{"compound": "zinc-blende aluminium nitride", "system": "(001) in-plane biaxial strain of +1.6%, no out-of-plane cell relaxation", "method": "r2SCAN", "lowest zone-center optical phonon frequency (negative if imaginary) [cm-1]": 629.2, "⟨ε∞⟩": 4.310, "observed": "unstrained AlN (zinc blende, F-43m): electronic permittivity 4.2"}
{"compound": "Y2GeSiO7", "space_group": "#6", "method": "SevenNet-0 (machine-learned potential)", "formation energy per atom [eV atom⁻¹]": -2.9}
{"compound": "Rb2PtC2", "space_group": "#164", "method": "LDA", "lowest zone-center optical phonon frequency (negative if imaginary) [cm-1]": 37.63}
{"compound": "ScInN2", "space_group": "#12", "method": "LDA", "remark": "doubtful", "hole effective mass mh* harmonically averaged over directions [m0]": 0.588}
{"compound": "alpha-chromium sesquioxide", "method": "rigid-ion Morse (force field)", "mean atomic volume [Å³/atom]": 10, "observed": "volume 9.64 Å³/atom (diffraction)"}
{"compound": "FeOCl", "space_group": "P2/c", "system": "-1.5% uniaxial strain along [100], other dimensions held", "method": "rVV10", "net spin moment [μB per atom]": 0.0}
{"compound": "PbTiBr6", "space_group": "#146", "method": "PBE+D3(BJ)", "mass density [g cm⁻³]": 4.800, "mean NN distance [angstrom]": 2.581, "lattice constant a [angstrom]": 7.051, "lattice constant c [angstrom]": 17.70, "mean first-shell distance ⟨R⟩ for the Br site [angstrom]": 2.527}
{"compound": "InGa3Se3S", "space_group": "#156", "method": "PBE+D3", "remark": "doubtful: it includes the strain energy of another functional's geometry", "formation energy per atom [eV atom⁻¹]": -0.6}
{"compound": "Cd2Mg3Se2Te3", "space_group": "Cm", "method": "r2SCAN", "calculated band gap Eg [eV]": 1.9}
{"compound": "YReFe2Si2", "space_group": "Cmmm", "system": "on the lattice of YReRu2Si2", "method": "SCAN", "net spin moment [μB per atom]": 0.8}
{"compound": "Co2Ni3Si10", "space_group": "#139", "method": "WC", "formation energy per atom [eV atom⁻¹]": -0.5}
{"compound": "CrCoAs", "space_group": "#129", "method": "LDA", "lattice constant a [angstrom]": 3.513, "lattice constant c [angstrom]": 5.841, "mass density [g cm⁻³]": 8.561, "mean NN distance [angstrom]": 2.335, "minimum first-shell distance around As [angstrom]": 2.325, "longest As bond length in the first coordination shell [angstrom]": 2.523}